DFT results

TbCsSe$_2$ (space group P6$_3$/mmc, #194) / PBE (remark: 4f levels left out) / calculated E$_g$^dir 2.53 eV
Rb2CuTaS4 (space group Fddd) / HSEsol / calculated E$_g$^dir 3.57 eV / calculated band gap including spin-orbit coupling 3.39 eV / ρ 4.05 g/cm^3 / energy above the lowest-energy combination of other phases -12 meV per atom
GaZn$_2$SbN$_4$ (space group I$\bar{4}$, #82) / HSE06 / calculated E$_g$^dir 1.85 eV
GaTlTe$_2$ (space group I4/mcm, #140) / HSEsol / calculated E$_g$^dir 0.76 eV / ρ 7.36 g/cm^3 / energy above the lowest-energy combination of other phases -74 meV per atom
monoclinic BiBaO$_3$ (space group C2/m, #12) / HSE06 / calculated E$_g$^dir 2.02 eV / ρ 7.97 g/cm^3; vs measured: BiBaO3 (orthorhombic): density = 7.88 g/cm³
NiRb$_2$P$_2$ (space group Cmcm, #63) / HSE06 / calculated E$_g$^dir 1.99 eV
AgNaS (space group Pnma, #62) / HSEsol / calculated E$_g$^dir 1.01 eV / ρ 4.84 g/cm^3
BiMgBaF (space group P4/nmm, #129) / HSE06 / calculated E$_g$^dir 1.50 eV / ρ 5.99 g/cm^3 / energy above the lowest-energy combination of other phases -19 meV per atom; vs measured: band gap = 0.9 eV (LaOAgS-type (1111) tetragonal, powder, diffuse reflectance)